DFT results

Crystal; Symmetry; System; Functional; Calculated minimum direct energy gap [eV]; experimental value
Cl4InLi; R-3m; -; PBE; 2.276; -
OPb; Pmn21; +1.5% (010) biaxial strain; HSE06@PBE; 2.736; unstrained OPb (P4/nmm): smallest direct gap = 2.84 eV (300 K, optical absorption)
SnPtSe4; -; sheet, -1.2% biaxial strain in its plane; PBEsol; 1.234; -
AlInN3Y; P21; -; PBE; 2.178; -
ordered In0.5Ga0.5N; P3m1; -; HSE06@PBE; 1.277; In0.5Ga0.5N (alloy, wurtzite, P63mc): band gap = 1.75 eV (film, 295 K, optical absorption)
In3Al2GaO6; -; sheet; LDA; 0.899; -
beta-Sn3N4; P63/m; -3% biaxial strain in the (0001) plane; HSEsol; 1.529; unstrained Sn3N4 (γ, spinel, Fd-3m): band gap = 1.55 eV
GeHfO8Si2; I-4m2; -; HSE06@PBE; 2.898; -
GeTi2SnO6; Fm-3m; -; PBE; 1.353; -
CaSrTi2O6; P4mm; -; r2SCAN; 3.037; -
Bi2OTe2; P4/nmm; cell parameters taken from Bi2OSe2; r2SCAN+D3(BJ); 0.562; -
InS; P63/mmc; cell parameters taken from InSe; HSE06@PBE; 1.102; unstrained InS (β, orthorhombic): smallest direct gap = 2.58 eV